{"compound": "Sr2Mn2SnO8 (110)", "space_group": "C2/m", "system": "15.5 Å slab", "method": "DFT-HSE06", "maximum local spin moment [μ_B]": 2.752}
{"compound": "Rb4Au2SbBi", "space_group": "Amm2", "system": "neutral vacant Sb site (Va_Sb), periodic cell with 32 atoms", "method": "r2SCAN+D3(BJ)", "maximum local spin moment [μ_B]": 0.045}
{"compound": "Ca2CrNbO6 (010)", "space_group": "P21/c", "system": "8.2 Å slab", "method": "DFT-HSE06", "remark": "not the ground state", "maximum local spin moment [μ_B]": 2.576}
{"compound": "BaMnF4", "space_group": "Cmc21", "system": "(010) surface, 22.6 Å film", "method": "r2SCAN+rVV10", "remark": "not the ground state", "maximum local spin moment [μ_B]": 4.395}
{"compound": "SnGeSe2", "system": "neutral vacant Ge site (Va_Ge) (site 1 of 2) in a sheet, periodic cell with 32 atoms", "method": "DFT-HSE06", "maximum local spin moment [μ_B]": 0.321}
{"compound": "BiTeO4", "space_group": "P1", "system": "Pb substituting for Bi (site 3 of 3), 1 in 8", "method": "DFT-r2SCAN", "maximum local spin moment [μ_B]": 0.175}
{"compound": "VOF2", "space_group": "Pnn2", "system": "S substituting for O, 1 in 8", "method": "DFT-PBEsol", "remark": "doubtful: this method may have relaxed the cell to another structure than the given one", "maximum local spin moment [μ_B]": 1.072}
{"compound": "TlCdCrCl6 (11-20)", "space_group": "P312", "system": "9.7 Å slab", "method": "r2SCAN+rVV10", "maximum local spin moment [μ_B]": 2.815}
{"compound": "NiC2N2S2", "space_group": "C2/m", "method": "DFT-r2SCAN", "maximum local spin moment [μ_B]": 1.462, "experimental value": "ordered moment = 1.75 μB (for Ni, 1.5 K, neutron powder diffraction)"}
{"compound": "HNiOCl", "space_group": "R3m", "method": "TASK", "maximum local spin moment [μ_B]": 1.645}
{"compound": "Fe2GeO5 (001)", "space_group": "Cmcm", "system": "4.7 Å slab", "method": "DFT-HSE06", "maximum local spin moment [μ_B]": 3.635}
{"compound": "ScInCrF6", "space_group": "C2", "method": "DFT-HSE06", "maximum local spin moment [μ_B]": 3.341}
{"compound": "orthorhombic CuGeO3", "system": "two-dimensional crystal, layer number N = 1", "method": "HSE12", "remark": "not the ground state", "maximum local spin moment [μ_B]": 0.782}
{"compound": "wolframite-type NiWO4", "method": "revTPSS", "remark": "not the ground state", "maximum local spin moment [μ_B]": 1.593, "experimental value": "ordered moment = 2.25 μB (single crystal, for Ni, single-crystal neutron diffraction)"}
{"compound": "La2NiTiO6 (010)", "space_group": "P21/c", "system": "8.3 Å slab", "method": "DFT-PBEsol", "maximum local spin moment [μ_B]": 1.520}
{"compound": "HfNb2Cr2N5", "space_group": "R3m", "method": "OFR2", "maximum local spin moment [μ_B]": 2.585}
{"compound": "KMnCl3", "space_group": "P-1", "method": "r2SCAN+rVV10", "maximum local spin moment [μ_B]": 4.378, "experimental value": "KMnCl3 (orthorhombic, Pnma): ordered moment = 3.78 μB (for Mn, 1.4 K)"}
{"compound": "Na2CuF4 (010)", "space_group": "P21/c", "system": "13.8 Å slab", "method": "DFT-r2SCAN", "maximum local spin moment [μ_B]": 0.759}
{"compound": "CaVO2", "space_group": "C2/m", "system": "Nb-for-vanadium substitution (Nb_V), 1-in-8 replacement", "method": "DFT-r2SCAN", "maximum local spin moment [μ_B]": 2.310}
{"compound": "K2IrO4", "space_group": "C2/m", "system": "neutral vacant O site (Va_O) (next to 1 Ir), periodic cell with 28 atoms", "method": "DFT-PBEsol", "remark": "doubtful: differences from other cells or methods may come from unequal k-meshes, smearings or other settings", "maximum local spin moment [μ_B]": 0.612}
{"compound": "NiCu2Al2", "system": "(0001) thin film, ~10 Å thick, indexed on the ordered crystal's axes, outermost Al replaced by Mg", "method": "DFT-HSE06", "remark": "doubtful", "maximum local spin moment [μ_B]": 1.122}
{"compound": "Cs2FeF6 (11-20)", "space_group": "P-3m1", "system": "12.2 Å slab", "method": "DFT-r2SCAN", "maximum local spin moment [μ_B]": 3.281}
{"compound": "Li2UBr6", "space_group": "C2/m", "method": "DFT-r2SCAN", "maximum local spin moment [μ_B]": 2.067}
{"compound": "Cd4MnS4Se (100)", "space_group": "I-4", "system": "18.3 Å slab", "method": "DFT-PBEsol", "maximum local spin moment [μ_B]": 4.135}
{"compound": "Mg2MnCl6", "system": "sheet", "method": "TASK", "maximum local spin moment [μ_B]": 4.635}
{"compound": "FeBiSbF8", "space_group": "Cm", "method": "revPBE0", "maximum local spin moment [μ_B]": 3.750}
{"compound": "Tl2MnSnTe4 (100)", "space_group": "I-42m", "system": "4.2 Å slab", "method": "DFT-r2SCAN", "remark": "not the ground state", "maximum local spin moment [μ_B]": 4.537}
{"compound": "tetragonal WO3", "space_group": "P4/nmm", "system": "Li-for-W substitution (Li_W), 1-in-8 replacement", "method": "DFT-r2SCAN", "remark": "doubtful: two programs disagree under PBEsol", "maximum local spin moment [μ_B]": 1.366}
{"compound": "huanzalaite (MgWO4)", "system": "Ir-for-W substitution (Ir_W), 1-in-8 replacement", "method": "SOGGA11", "remark": "doubtful: differences from other cells or methods may come from unequal k-meshes, smearings or other settings", "maximum local spin moment [μ_B]": 1.365}
{"compound": "baddeleyite-type TiO2", "space_group": "P21/c", "system": "W substituting for Ti, 1 in 8", "method": "DFT-r2SCAN", "remark": "doubtful", "maximum local spin moment [μ_B]": 0.680}
{"compound": "MoSn4S10", "space_group": "C2/m", "method": "DFT-HSE06", "maximum local spin moment [μ_B]": 1.497}
{"compound": "CeFeSi", "space_group": "P4/nmm", "method": "DFT-PBEsol", "remark": "doubtful: the cells may be in different spin or electronic states, so their differences needn't come from the stated change", "maximum local spin moment [μ_B]": 0.205}